Simulation summary

formula	space group	case	functional	remark	result	observed
TaVO<sub>5</sub>	Pmm2	N substituting for O (N<sub>O</sub>) (site 3 of 6), N doping level: 10%	LDA	doubtful: the moment doesn't fit the electron count, so bands are partly filled on this k-mesh	calculated largest gap near E<sub>F</sub> 0.307 eV; calculated energy gap between occupied and unoccupied states 0.000 eV	-
Mg<sub>3</sub>CdTe<sub>4</sub>	P-43m	neutral interstitial Te (Te<sub>i</sub>), 32 atoms per supercell	HSE06@PBE	-	calculated largest gap near E<sub>F</sub> 2.225 eV; calculated energy gap between occupied and unoccupied states 2.225 eV	Mg3CdTe4 (alloy, F-43m): band gap 2.8 eV (film)
Ge<sub>3</sub>Si<sub>3</sub>N<sub>8</sub>	P-6	Sb substituting for Ge (Sb<sub>Ge</sub>), Sb doping level: 11.1%	PBE	doubtful: the moment doesn't fit the electron count, so bands are partly filled on this k-mesh	calculated largest gap near E<sub>F</sub> 1.854 eV; calculated energy gap between occupied and unoccupied states 0.000 eV	-
Y<sub>2</sub>Si<sub>3</sub>N<sub>4</sub>O<sub>3</sub>	P-42<sub>1</sub>m	Ge substituting for Si (Ge<sub>Si</sub>) (next to 4 N), 1 out of 12	PBEsol0	-	calculated largest gap near E<sub>F</sub> 4.688 eV; calculated energy gap between occupied and unoccupied states 4.688 eV	-
Sc<sub>2</sub>GaAlO<sub>6</sub>	R3	-	PBE0	-	calculated largest gap near E<sub>F</sub> 6.898 eV; calculated energy gap between occupied and unoccupied states 6.898 eV	-
CsPt<sub>2</sub>Se<sub>3</sub>	R-3m	P substituting for Se (P<sub>Se</sub>), 1 out of 12	PBEsol	-	calculated largest gap near E<sub>F</sub> 0.238 eV; calculated energy gap between occupied and unoccupied states 0.000 eV	-
SiS<sub>2</sub>	-	In substituting for Si (In<sub>Si</sub>) in a sheet, 1 out of 8	HSEsol	-	calculated largest gap near E<sub>F</sub> 3.667 eV; calculated energy gap between occupied and unoccupied states 0.361 eV; total magnetization of the cell 1 Bohr magnetons; highest spin moment of any atom 0.362 Bohr magnetons	-
beta-MgCl<sub>2</sub>	-	Au substituting for Mg (Au<sub>Mg</sub>), 1 out of 9	LDA	-	calculated largest gap near E<sub>F</sub> 2.997 eV; calculated energy gap between occupied and unoccupied states 0.052 eV	undoped MgCl2 (R-3m): band gap 9.2 eV
Cd4Zn2S3Se3	P3m1	-	HSE06@PBE	-	calculated largest gap near E<sub>F</sub> 1.415 eV; calculated energy gap between occupied and unoccupied states 1.415 eV	-
Rb<sub>3</sub>NaMg<sub>4</sub>F<sub>12</sub>	Im-3m	neutral Cu interstitial (Cu<sub>i</sub>), 40 atoms per supercell	PBE	-	calculated largest gap near E<sub>F</sub> 1.504 eV; calculated energy gap between occupied and unoccupied states 0.450 eV	-
CLYC (Cs<sub>2</sub>LiYCl<sub>6</sub>)	-	Rb substituting for Cs (Rb<sub>Cs</sub>), 1 out of 8	r2SCAN	-	calculated largest gap near E<sub>F</sub> 5.463 eV; calculated energy gap between occupied and unoccupied states 5.463 eV	undoped Cs2LiYCl6 (Fm-3m): band gap 7.5 eV (estimate from optical spectroscopy)
Mg<sub>3</sub>CdZn<sub>4</sub>S<sub>8</sub>	Pm	Al substituting for Zn (Al<sub>Zn</sub>) (site 3 of 4), Al doping level: 12.5%	PBEsol	-	calculated largest gap near E<sub>F</sub> 1.962 eV; calculated energy gap between occupied and unoccupied states 0.000 eV	-